Calculations on L10 NiPt in P4/mmm with DFT-PBEsol yield an average DOS within approximately ±0.2 eV of the Fermi level of 1.516 states/eV per atom, an average Fermi velocity of 3.219 10⁵ m/s, a spin polarisation near the Fermi level of -45.17 %, a maximum atom-resolved spin moment of 0.683 Bohr magnetons, a direction-averaged Drude plasma frequency of 7.065 eV and an intraband plasma energy for polarisation parallel to the basal plane of 7.188 eV. In experiments on Ni0.5Pt0.5 (alloy, Fm-3m), the ordered moment is 0.28 μB (for Ni, magnetic diffuse neutron scattering).
With DFT (r2SCAN), we obtain for L12 AlPt₃ an average DOS within approximately ±0.2 eV of the Fermi level of 0.651 states/eV per atom, an average Fermi velocity of 3.982 10⁵ m/s, a modulus of rigidity (Hill average) of 102.7 GPa, a Young's modulus (Voigt–Reuss–Hill average) of 271.0 GPa, an elastic constant C11 of 352.9 GPa and an elastic constant C12 of 197.5 GPa.
With DFT-PBEsol, we obtain for monoclinic Sr₃Ge₂As₄ in P2₁/c, #14 a V/N of 26.9 Å^3/atom. In the lab, Sr3Ge2As4 (P21/c) shows a volume of 27.21 Å³/atom (diffraction).
Calculations on B20 CoSi in P213 (+1.5% biaxial strain in the (111) plane, other dimensions held) with PET-MAD-S 1.6 (machine-learned potential) (remark: without LO-TO splitting) yield a highest-frequency Γ mode without LO–TO splitting of 423 cm⁻¹. When unstrained CoSi (B20 cubic, P213) is measured, the highest zone-centre phonon is 423.4 cm⁻¹ (single crystal, 40 K, inelastic neutron scattering).
With DFT-PBEsol, we obtain for trigonal MoCrCN in P3m1, #156 (+2% biaxial strain in the (0001) plane) a lattice parameter a of 3.033 Å, a lattice constant c of 5.567 Å, a mass density of 6.515 g/cm³, an average nearest-neighbour interatomic distance of 1.870 Å, a shortest bond length from Cr to its first coordination sphere of 1.813 Å and a maximum first-shell bond length around chromium of 1.892 Å.
With DFT (r2SCAN), we obtain for MgB2Si2 in Pnnm an average DOS within approximately ±0.2 eV of the Fermi level of 0.190 states/eV per atom.
Calculations on VWSe4 in Cmmm (on the lattice of NbWSe4) with DFT-PBEsol yield a net spin moment of 0.10 μ_B/atom.
Calculations on trigonal Co₉NbTa₂ in P3̄m1, #164 (+1.5% uniaxial strain along [11-20]) with DFT (LDA) yield an average DOS within approximately ±0.4 eV of the Fermi level of 1.171 states/eV per atom.
With rev-vdW-DF2, we obtain for hexagonal ordered AlSe₀.₅S₀.₅ in P6̄m2, #187 an elastic constant C13 of 10.28 GPa, an elastic constant C33 of 37.09 GPa and an elastic constant C44 of 9.68 GPa.
With DFT-PBEsol, we obtain for NbMo3 in C2/m (Immm order) an average DOS within approximately ±0.4 eV of the Fermi level of 0.529 states/eV per atom and a relative energy E_rel (reference: P2/m ordering) of -12.45 meV/atom.
With DFT (LDA), we obtain for wurtzite BP (-1% biaxial strain in the (0001) plane) a directionally averaged hole effective mass (harmonic mean) of 0.377 mₑ, a strain energy of 3.525 meV/atom and a half-trace of the in-plane stress tensor (compression negative) of -5.080 GPa.
With revTPSS, we obtain for orthorhombic VWO₄ in Cmmm, #65 an average DOS within approximately ±0.2 eV of the Fermi level of 0.337 states/eV per atom, a spin polarisation near the Fermi level of 60.20 % and a maximum atom-resolved spin moment of 1.701 Bohr magnetons.
With PBEsol+D3, we obtain for monoclinic Al₂GaN₂P in P2₁, #4 (+3% uniaxial strain along [100]) a directionally averaged hole effective mass (harmonic mean) of 0.477 mₑ, a strain energy of 7.842 meV/atom and a uniaxial stress (tension positive) of 6.385 GPa.
With SevenNet-l3i5 (machine-learned potential), we obtain for orthorhombic TiHfMgBaO₆ in Pmmm, #47 a lowest optical-branch frequency at the BZ center (negative for an imaginary mode) of -258.5 cm⁻¹.
Calculations on RuWO5 in Amm2 (+0.75% biaxial strain in the (010) plane) with DFT (r2SCAN) yield a lattice parameter a of 3.768 Å, a unit-cell edge length b of 3.899 Å, a lattice constant c of 12.45 Å, a mass density of 6.623 g/cm³, an average nearest-neighbour interatomic distance of 1.887 Å and a shortest bond length from Ru to its first coordination sphere of 1.884 Å.
With rev-vdW-DF2, we obtain for rhombohedral BiNaSe₂ in R3̄m, #166 a calculated Eg of 1.04 eV.
Calculations on rhombohedral HfFe₂BaO₆ in R3, #146 with DFT-PBE yield a net spin moment of 0.00 μ_B/atom.
With PBE+D3(BJ), we obtain for rhombohedral ordered In₀.₅Ga₀.₅S in R3m, #160 a lowest optical-branch frequency at the BZ center (negative for an imaginary mode) of 55.37 cm⁻¹.
With WC, we obtain for tetragonal RhLaGe₃ in I4mm, #107 an average DOS within approximately ±0.2 eV of the Fermi level of 0.332 states/eV per atom.
Calculations on rhombohedral RuTiCN in R3m, #160 with DFT (r2SCAN) yield a mass density of 7.159 g/cm³, an average nearest-neighbour interatomic distance of 2.015 Å, a lattice parameter a of 3.098 Å, a lattice constant c of 14.65 Å and an avg. NN distance at the Ru site (6 neighbors) of 2.202 Å.
With GLLB-SC, we obtain for orthorhombic Sn₂YKO₆ in Amm2, #38 (at 2.5 GPa) a conduction-band effective mass of 0.28 mₑ.
With PBE+U, we obtain for orthorhombic Cr₂Cd₂O₅ in Ima2, #46 a net spin moment of 0.67 μ_B/atom.
Calculations on hexagonal Nb₂GeAs in P6₃/mmc, #194 with DFT-PBEsol yield a V/N of 17.7 Å^3/atom.
With EAM (force field), we obtain for Fe7Co in Im-3m (+1.2% biaxial strain in the (001) plane) a strain energy of 1.988 meV/atom and a half-trace of the in-plane stress tensor (compression negative) of 2.290 GPa.